DFT results

crystal & space group & case & method & remark & result & expt. \\
\hline
GaCdInO$_4$ & R3m & under 7.5 GPa & HSE06+D3(BJ)-ATM & - & calculated electronic band gap 2.41 eV & - \\
lithium tetrachloroaluminate & - & two-dimensional (2D) nanosheet & r2SCAN meta-GGA & - & ionisation energy 8.00 eV & - \\
α-quartz silica & - & under biaxial strain of +1% in the (0001) plane & GGA-PBE & - & strain energy per atom 0.678 meV/atom; average in-plane stress (tensile positive) 0.804 GPa & - \\
TiMn2 & P63/mmc & -1% biaxial strain in the (0001) plane & PET-OMat-S (machine-learned potential) & - & strain energy per atom 2.358 meV/atom; average in-plane stress (tensile positive) -3.077 GPa & - \\
TaNbCSi & R3m & - & DFT-LDA & - & E$_f$ -0.49 eV atom⁻¹ & - \\
Nb2C & P-3m1 & -0.75% uniaxial strain along [11-20] & GGA-PBE & - & volume per atom 14.1 Å³ per atom & - \\
Ge$_3$SiO$_8$ & Cmmm & under biaxial strain of +1.5% in the (100) plane & PET-OMat-S (machine-learned potential) & - & volume per atom 9.5 Å³ per atom & - \\
W$_2$SeTe$_3$ & - & two-dimensional (2D) nanosheet & GGA-PBEsol & doubtful & ionisation energy 4.49 eV & - \\
cubic PbTiO3 & Pm-3m & started as Pmmm & GW (G0W0 from PBE) & - & calculated electronic band gap 3.04 eV & - \\
V5B2Si & I4/mcm & -1% biaxial strain in the (001) plane & r2SCAN meta-GGA & - & ε$_⊥$ (normal to the (001) plane) 0.565 % & - \\
In$_3$Cu$_5$O$_4$ & Cm & under 4.5 GPa & r2SCAN meta-GGA & - & maximum first-shell Cu–neighbour separation r$_{max}$ 1.871 Å; relative volume change -5.304 % & - \\
NaYCr2O6 & Pmn21 & - & PBE+U & - & E$_f$ -2.51 eV atom⁻¹ & - \\
Ca2CuO4Sb & P4/mmm & under 5 GPa pressure & GGA-PBE & - & a 4.130 Å; c 6.209 Å; density 5.165 g/cm^3; mean NN distance 2.174 Å; shortest Sb nearest-neighbour distance 2.065 Å; maximum first-shell Sb–neighbour separation r$_{max}$ 2.065 Å & - \\
KNiFeF$_6$ & C2/c & - & r2SCAN meta-GGA & - & maximum site-projected spin moment 4.260 Bohr magnetons & - \\
PtAuSn2 & P-3m1 & - & GGA-PBEsol & - & density of electronic states g(E) within roughly 0.2 eV on either side of the Fermi level 0.438 states/eV per atom; average v$_F$ 7.779 10⁵ m/s & - \\
LiCu3O2 & R-3m & - & SevenNet-l3i5 (machine-learned potential) & - & volume per atom 13.0 Å³ per atom & - \\
hexagonal CoNiP & - & - & PET-OMat-S (machine-learned potential) & - & E$_f$ -0.50 eV atom⁻¹ & - \\
KLaZrTiO6 & F-43m & - & GGA-PBEsol & doubtful & hole effective mass (harmonic mean over directions) 1.297 m_e & - \\
TiSiS4 & P-4m2 & - & PBE+D3(BJ) & - & C13 9.39 GPa; C33 33.30 GPa; C44 10.08 GPa; Poisson's ratio from the Hill-averaged bulk and shear moduli 0.265 & - \\
zinc-blende indium arsenide & F-43m & under biaxial strain of +3% in the (110) plane & AM05 & without LO-TO splitting & highest-frequency Γ mode without LO–TO splitting 202 cm-1 & unstrained InAs (F-43m): highest zone-centre phonon 217 cm⁻¹ (at room temperature, by Raman scattering) \\
ThNi2Si2 & I4/mmm & - & DFT-LDA & - & density of electronic states g(E) within roughly 0.2 eV on either side of the Fermi level 0.562 states/eV per atom & - \\
barium iron niobate & P4/mmm & under biaxial strain of +1.5% in the (001) plane & GGA-PBEsol & not the ground state & volume per atom 13.3 Å³ per atom & - \\
CsRbH$_2$ & P4/mmm & - & GGA-PBE & without LO-TO splitting & highest-frequency Γ mode without LO–TO splitting 541 cm-1 & - \\
Si3C & P-4m2 & +1.2% biaxial strain in the (001) plane & GGA-PBEsol & - & density of electronic states g(E) within roughly 0.2 eV on either side of the Fermi level 0.124 states/eV per atom; strain energy per atom 2.652 meV/atom; average in-plane stress (tensile positive) 2.639 GPa & - \\
Ta$_2$NbWC$_4$ & P-6m2 & under biaxial strain of -1% in the (0001) plane & r2SCAN meta-GGA & - & ε$_⊥$ (normal to the (0001) plane) 0.352 % & - \\
HfTiIr2Si4 & Pm & -2% uniaxial strain along [010] & GGA-PBEsol & - & volume per atom 14.4 Å³ per atom & - \\
Bi$_4$SSe$_5$ & - & two-dimensional (2D) nanosheet & r2SCAN meta-GGA & - & ionisation energy 6.15 eV & - \\
TaNbO$_5$ & Pmn2$_1$ & [001] axis strained uniaxially by +2% & GGA-PBE & - & strain energy per atom 3.495 meV/atom; uniaxial stress (tension positive) 4.040 GPa & - \\
cubic K3Sb & Fm-3m & at 2 GPa & DFT-LDA & doubtful & hole effective mass (harmonic mean over directions) 0.807 m_e & - \\
Mg$_2$CrMoO$_8$ & Amm2 & - & GGA-PBEsol & - & volume per atom 12.6 Å³ per atom & - \\
PbSi$_2$N$_4$ & Pm & - & MACE-MPA-0 (machine-learned potential) & without LO-TO splitting & highest-frequency Γ mode without LO–TO splitting 849 cm-1 & - \\
CaMn$_2$Al$_2$O$_7$ & C2/c & - & r2SCAN meta-GGA & - & maximum site-projected spin moment 3.710 Bohr magnetons & - \\